First-principles data

| Formula | Symmetry | System | Functional | Remark | Result | experiment |
|---|---|---|---|---|---|---|
| tetragonal ZrGa2Al | I-4m2 | neutral Zr antisite on the Al site, 36-atom cell | DFT (r2SCAN) | - | density of states N(E) averaged over approximately E_F ± 0.4 eV 0.318 states/eV per atom | - |
| tetragonal BaMnFeP2(100) | I-4m2 | 7.6 Å film | DFT (PBEsol) | - | magnetization M 0.63 μB per atom | - |
| monoclinic barium titanate(001) | C2/c | 8.9 Å film | MACE-MPA-0 (machine-learned potential) | - | E_surf 0.60 J/m^2 | - |
| In5Ga2P3Sb4 | Cm | neutral Ga vacancy (site 2 of 2), 42-atom cell, from the pure elements | r2SCAN+D3(BJ) | doubtful | ΔE_f 1.78 eV | - |
| cubic Fr2AgInCl6 | Fm-3m | Pb substitutional on In, 1 in 4 | TM | doubtful | net spin magnetization integrated over the cell 0.250 μB; maximum local spin moment 0.029 μB | - |
| NbPtS3Se | Pm | - | LAK | - | density of states N(E) averaged over approximately E_F ± 0.4 eV 0.427 states/eV per atom | - |
| tetragonal LaAgO | P4/nmm | Au substitutional on Ag, 1 in 8 | r2SCAN+rVV10 | - | energy of substitution -0.85 eV | - |
| triclinic Mg6Cd9Bi2Se13 | P1 | close pair | hybrid DFT (HSE06) | - | calculated largest gap near E_F 1.194 eV; calculated energy gap between occupied and unoccupied states 1.194 eV | - |
| tetragonal HfIr5Al4(110) | P4/mmm | 6.3 Å film | BEEF-vdW | doubtful: it includes the strain energy of another functional's geometry | E_surf 2.22 J/m^2 | - |
| monoclinic Mn2Pd3Au6(001) | C2/m | 9.8 Å film | optB86b-vdW | - | workfunction 5.11 eV | - |
| KAgF4 | I4/mcm | - | DD-RSH-CAM | - | calculated largest gap near E_F 8.258 eV; calculated energy gap between occupied and unoccupied states 8.258 eV | - |
| monoclinic Hg3SSe2(010) | Cc | 19.3 Å film | hybrid DFT (HSE06) | - | ionization potential 5.78 eV | - |
| tetragonal NiIn2Te4 | I-4 | I substitutional on Te, 1 in 20 | DFT (PBEsol) | - | energy of substitution -0.33 eV | - |
| monoclinic cobalt pyrovanadate | C2/m | - | SevenNet-0 (machine-learned potential) | - | cell volume per atom 12.5 Å³/atom | Co2V2O7 (P21/c): volume 11.71 Å³/atom (diffraction) |
| nevskite (BiSe) | P-3m1 | Ag substituting for Bi (site 2 of 3), 1 in 18 | mBEEF | doubtful: it includes the strain energy of another functional's geometry | energy of substitution 0.77 eV | - |
| monoclinic Ba2ZnSn | P21/m | - | hybrid DFT (HSE06) | - | calculated energy gap between occupied and unoccupied states 0.030 eV | - |